## TaW₂ (Fmmm, No. 69)
EAM (force field) results
average volume per atom: 16.4 Å³/atom

## zinc-blende CdS (F-43m)
PBEsol results
average volume per atom: 24.8 Å³/atom
experiment: volume = 24.81 Å³/atom (diffraction)

## theta-TaN (P-6m2, No. 187), +4.5% [0001] uniaxial strain
PBE results
average volume per atom: 11.3 Å³/atom
experiment: unstrained TaN (P-6m2): volume = 10.78 Å³/atom (diffraction)

## half-Heusler TaFeSb (F-43m, No. 216)
LDA results
average volume per atom: 16.5 Å³/atom

## Al₃NP₂ (P3m1, No. 156), +0.8% (11-20) biaxial strain
PET-OMat-S (machine-learned potential) results
average volume per atom: 17.4 Å³/atom

## HfZrC2 (P4/nmm)
PBEsol results
average volume per atom: 12.5 Å³/atom

## MgCN₂ (C2/m, No. 12)
PBEsol results
average volume per atom: 10.8 Å³/atom

## TiMoN₂ (P-6m2, No. 187)
PBE results
average volume per atom: 9.9 Å³/atom

## SrPd₂As₂ (I4/mmm, No. 139)
r2SCAN results
average volume per atom: 19.9 Å³/atom

## TiNbC (R3m, No. 160)
MACE-MPA-0 (machine-learned potential) results
average volume per atom: 13.7 Å³/atom

## TaMoCN (P3m1)
r2SCAN results
average volume per atom: 10.7 Å³/atom

## AgCd (Pm-3m), +1.2% uniaxial strain along [111]
PBEsol results
average volume per atom: 18.2 Å³/atom
experiment: unstrained AgCd (Pm-3m): volume = 18.46 Å³/atom (diffraction)

## wurtzite SiC, under 3 GPa pressure
PET-MAD-S 1.6+D3(BJ) (machine-learned potential) results
average volume per atom: 10.1 Å³/atom
experiment: SiC (P63mc) at ambient pressure: volume = 10.34 Å³/atom (diffraction)

## scheelite-type SrWO₄
PET-OMAD-S (machine-learned potential) results
average volume per atom: 14.4 Å³/atom

## SnF₄ (I4/mmm, No. 139)
LDA results
average volume per atom: 12.3 Å³/atom
experiment: volume = 13.01 Å³/atom (diffraction)

## ordered Sn₀.₅Ge₀.₂₅Si₀.₂₅ (P-4m2, No. 115), +2% [001] uniaxial strain
PET-MAD-S 1.6 (machine-learned potential) results
average volume per atom: 28.3 Å³/atom

## Zn3CdSe4 (P-43m)
PBEsol results
average volume per atom: 23.8 Å³/atom

## L10 AuCu (P4/mmm)
PBE results
average volume per atom: 15.0 Å³/atom
experiment: volume = 14.39 Å³/atom (diffraction)

## wurtzite AlN (P6₃mc, No. 186), +3% [11-20] uniaxial strain
MEAM (force field) results
average volume per atom: 10.5 Å³/atom
experiment: unstrained AlN (P63mc): volume = 10.43 Å³/atom (diffraction)

## rock-salt PbSe (Fm-3m, No. 225), +2.25% (001) biaxial strain
GFN1-xTB (tight binding) results
average volume per atom: 27.1 Å³/atom
experiment: unstrained PbSe (Fm-3m): volume = 28.71 Å³/atom (diffraction)

## WMoN (I-4m2, No. 119)
SevenNet-l3i5 (machine-learned potential) results
average volume per atom: 12.2 Å³/atom

## Ga-I
PBEsol results
average volume per atom: 19.0 Å³/atom
experiment: volume = 19.47 Å³/atom (diffraction)

## WC-type NbN, -1% (11-20) biaxial strain
PBEsol results
average volume per atom: 10.5 Å³/atom
experiment: unstrained NbN (P-6m2): volume = 10.44 Å³/atom (diffraction)

## InAlN2 (I-42d)
PET-OMAD-S (machine-learned potential) results
average volume per atom: 12.7 Å³/atom

## antifluorite Li₂Te
PBEsol results
average volume per atom: 22.3 Å³/atom
experiment: volume = 22.93 Å³/atom (diffraction)

## V (Im-3m)
PET-OMat-S (machine-learned potential) results
average volume per atom: 13.4 Å³/atom
experiment: volume = 13.85 Å³/atom (300 K, diffraction)

## rock-salt KCl (Fm-3m), at 4 GPa
r2SCAN+D3(BJ) results
average volume per atom: 26.3 Å³/atom
experiment: KCl (Fm-3m) at ambient pressure: volume = 31.08 Å³/atom (298 K, diffraction)

## wurtzite BP (P63mc), +3% uniaxial strain along [0001]
RPBE results
average volume per atom: 12.3 Å³/atom
experiment: unstrained BP (F-43m): volume = 11.68 Å³/atom (diffraction)

## Ca₂N (R-3m, No. 166), +0.75% (0001) biaxial strain
revPBE results
average volume per atom: 24.6 Å³/atom
experiment: unstrained Ca2N (R-3m): volume = 24.02 Å³/atom (298 K, diffraction)

## BAlN₂ (P3m1, No. 156)
PET-MAD-S 1.6+D3(BJ) (machine-learned potential) results
average volume per atom: 8.1 Å³/atom

## wurtzite MgSe (P63mc), at 3 GPa
PBEsol results
average volume per atom: 24.7 Å³/atom

## fcc VH₂
PBEsol results
average volume per atom: 6.0 Å³/atom
experiment: volume = 6.49 Å³/atom (diffraction)